akimotoite (MgSiO$_3$) by DFT-PBE => shear modulus (Hill average) 117.0 GPa, Young's modulus (Hill average) 290.9 GPa, elastic constant C11 416.7 GPa, elastic constant C12 138.8 GPa, elastic constant C13 68.57 GPa [experiment: shear modulus = 132 GPa (akimotoite), C11 = 472 GPa (ilmenite, single crystal), C12 = 168 GPa (ilmenite structure, 298 K), C13 = 70 GPa (ilmenite, single crystal); MgSiO3 (phase not stated): Young's modulus = 90 GPa (ceramic)]
Cu$_2$InAlTe$_4$ (I$\bar{4}$, no. 82) by SevenNet-l3i5+D3(BJ) (machine-learned potential) => shear modulus (Hill average) 19.15 GPa, Young's modulus (Hill average) 51.43 GPa, elastic constant C11 70.76 GPa, elastic constant C12 48.02 GPa, elastic constant C13 46.63 GPa, elastic constant C33 66.22 GPa
tetragonal SrSi$_2$ by MACE-MPA-0 (machine-learned potential) => shear modulus (Hill average) 32.35 GPa, Young's modulus (Hill average) 81.91 GPa
InBNP (P3m1) by PET-OMat-S (machine-learned potential) => shear modulus (Hill average) 58.95 GPa, Young's modulus (Hill average) 152.4 GPa, elastic constant C11 221.9 GPa, elastic constant C12 60.89 GPa, elastic constant C13 58.91 GPa, elastic constant C33 310.5 GPa
ZrNb2TaSi8 (C222) by PET-OMat-S (machine-learned potential) => shear modulus (Hill average) 117.5 GPa, Young's modulus (Hill average) 283.2 GPa, Poisson's ratio (Hill average) 0.205, longitudinal speed of sound in a polycrystal 7.136 km/s, transverse speed of sound in a polycrystal 4.347 km/s, elastic Debye temperature 577.2 K
InGaAlSb$_3$ (Imm2, no. 44) by PET-OMat-S (machine-learned potential) => shear modulus (Hill average) 23.06 GPa, Young's modulus (Hill average) 58.51 GPa, Poisson's ratio (Hill average) 0.269, Vickers hardness (empirical estimate) 3.482 GPa, longitudinal speed of sound in a polycrystal 3.835 km/s, transverse speed of sound in a polycrystal 2.156 km/s
WPt$_2$Te$_6$ (C2/m, no. 12) by SevenNet-l3i5 (machine-learned potential) => shear modulus (Hill average) 9.00 GPa, Young's modulus (Hill average) 23.23 GPa, Poisson's ratio (Hill average) 0.290, longitudinal speed of sound in a polycrystal 1.828 km/s, transverse speed of sound in a polycrystal 0.994 km/s, elastic Debye temperature 109.9 K
Ga2Al2SbAs3 (Cm) by PET-OMat-S (machine-learned potential) => shear modulus (Hill average) 36.20 GPa, Young's modulus (Hill average) 89.97 GPa, Poisson's ratio (Hill average) 0.242, Vickers hardness (empirical estimate) 5.467 GPa, longitudinal speed of sound in a polycrystal 4.886 km/s, transverse speed of sound in a polycrystal 2.849 km/s
InAlO$_3$ (Pm$\bar{3}$m, no. 221) by MACE-MPA-0 (machine-learned potential) => shear modulus (Hill average) 76.20 GPa, Young's modulus (Hill average) 194.7 GPa, elastic constant C11 238.7 GPa, elastic constant C12 99.77 GPa, elastic constant C44 81.04 GPa, Poisson's ratio (Hill average) 0.278
LuIn2GaO6 (R3) by MACE-MPA-0+D3(BJ) (machine-learned potential) => shear modulus (Hill average) 67.20 GPa, Young's modulus (Hill average) 177.3 GPa, elastic constant C11 282.7 GPa, elastic constant C12 145.4 GPa, elastic constant C13 108.4 GPa, elastic constant C33 208.4 GPa
Hg$_2$SSe (P$\bar{4}$m2, no. 115) by PET-OMAD-S (machine-learned potential) => shear modulus (Hill average) 13.48 GPa, Young's modulus (Hill average) 37.31 GPa, elastic constant C11 79.01 GPa, elastic constant C12 33.28 GPa, elastic constant C13 48.24 GPa, elastic constant C33 63.40 GPa
MnCoNi$_2$ (Pmmm, no. 47) by PET-OMat-S (machine-learned potential) => shear modulus (Hill average) 70.48 GPa, Young's modulus (Hill average) 183.6 GPa, highest zone-centre vibration of the computed cell 338.9 cm⁻¹
NbAl5 (P6322) by PET-OMAD-S (machine-learned potential) => shear modulus (Hill average) 82.21 GPa, Young's modulus (Hill average) 195.0 GPa, elastic constant C11 191.3 GPa, elastic constant C12 46.76 GPa, elastic constant C13 61.45 GPa, elastic constant C33 212.4 GPa
AlN (P63/mmc) by DFT-PBE => shear modulus (Hill average) 176.1 GPa, Young's modulus (Hill average) 424.6 GPa, energy relative to the zinc blende structure 309.4 meV/atom, Poisson's ratio (Hill average) 0.206, longitudinal speed of sound in a polycrystal 10.97 km/s [experiment: AlN (P63mc): shear modulus = 131 GPa (ceramic, average over several tests, plate impact tests), Young's modulus = 308 GPa (ceramic, 298 K, dense), Poisson's ratio = 0.25 (ceramic, 298 K), longitudinal speed of sound = 10400 m/s, or 10.4 km/s (single crystal, thickness extensional mode)]
Ir$_2$GeSi (P2$_1$, no. 4) by PET-OMat-S (machine-learned potential) => shear modulus (Hill average) 66.74 GPa, Young's modulus (Hill average) 181.1 GPa, Poisson's ratio (Hill average) 0.356, longitudinal speed of sound in a polycrystal 4.612 km/s, transverse speed of sound in a polycrystal 2.178 km/s, elastic Debye temperature 300.5 K
Cu (Fm$\bar{3}$m, no. 225) by GFN1-xTB (tight binding) => shear modulus (Hill average) 18.67 GPa, Young's modulus (Hill average) 51.55 GPa, elastic constant C11 87.10 GPa, elastic constant C12 64.51 GPa, elastic constant C44 26.13 GPa, Poisson's ratio (Hill average) 0.381 [experiment: shear modulus = 46 GPa (298 K, annealed), Young's modulus = 129.8 GPa (fcc), C11 = 168 GPa (single crystal, 300 K), C12 = 121 GPa (fcc, single crystal), C44 = 75.4 GPa (single crystal, 298 K, adiabatic), Poisson's ratio = 0.33 (fcc, approximate)]
Sr$_2$RuNbO$_6$ (P4/mmm, no. 123) by SevenNet-0 (machine-learned potential) => shear modulus (Hill average) 62.42 GPa, Young's modulus (Hill average) 165.5 GPa, Poisson's ratio (Hill average) 0.326, longitudinal speed of sound in a polycrystal 6.431 km/s, transverse speed of sound in a polycrystal 3.270 km/s, elastic Debye temperature 461.3 K
Ni$_3$Pt (Pm$\bar{3}$m, no. 221), cell parameters taken from Ni$_3$Fe by MACE-MPA-0 (machine-learned potential) => shear modulus (Hill average) 137.6 GPa, Young's modulus (Hill average) 366.8 GPa, elastic constant C11 483.7 GPa, elastic constant C12 307.5 GPa, elastic constant C44 185.5 GPa, Poisson's ratio (Hill average) 0.333
LaYTi$_2$O$_6$ (P4/mmm, no. 123) by MACE-MPA-0 (machine-learned potential) => shear modulus (Hill average) 77.52 GPa, Young's modulus (Hill average) 207.1 GPa, elastic constant C11 354.3 GPa, elastic constant C12 144.1 GPa, elastic constant C13 133.1 GPa, elastic constant C33 362.1 GPa
wurtzite InN (P6$_3$mc, no. 186) by DFT-PBEsol => shear modulus (Hill average) 53.67 GPa, Young's modulus (Hill average) 142.2 GPa, elastic constant C11 213.9 GPa, elastic constant C12 106.7 GPa, elastic constant C13 88.27 GPa, elastic constant C33 221.8 GPa [experiment: C12 = 104 GPa (298 K); InN (P63mc): C11 = 225 GPa (film, grazing-incidence inelastic x-ray scattering), C13 = 108 GPa (film, grazing-incidence inelastic x-ray scattering), C33 = 265 GPa (film, grazing-incidence inelastic x-ray scattering)]
Sr$_2$MgBiO$_6$ (Fm$\bar{3}$m, no. 225) by MACE-MPA-0 (machine-learned potential) => shear modulus (Hill average) 50.66 GPa, Young's modulus (Hill average) 129.8 GPa, elastic constant C11 176.9 GPa, elastic constant C12 60.03 GPa, elastic constant C44 46.06 GPa
Mg2HgZnO4 (P4mm) by MACE-MPA-0 (machine-learned potential) => shear modulus (Hill average) 38.75 GPa, Young's modulus (Hill average) 104.7 GPa, elastic constant C11 260.2 GPa, elastic constant C12 49.13 GPa, elastic constant C13 93.22 GPa, elastic constant C33 116.5 GPa
Hf$_2$Sn$_3$O$_{10}$ (R$\bar{3}$m, no. 166) by SevenNet-l3i5 (machine-learned potential) => shear modulus (Hill average) 56.00 GPa, Young's modulus (Hill average) 150.3 GPa, elastic constant C11 310.0 GPa, elastic constant C12 125.2 GPa, elastic constant C13 170.8 GPa, elastic constant C33 148.2 GPa
MnFeCo$_3$Pd$_3$ (R$\bar{3}$m, no. 166) by PET-OMat-S (machine-learned potential) => shear modulus (Hill average) 70.98 GPa, Young's modulus (Hill average) 185.5 GPa, elastic constant C11 279.2 GPa, elastic constant C12 116.7 GPa, elastic constant C13 85.36 GPa, elastic constant C33 307.8 GPa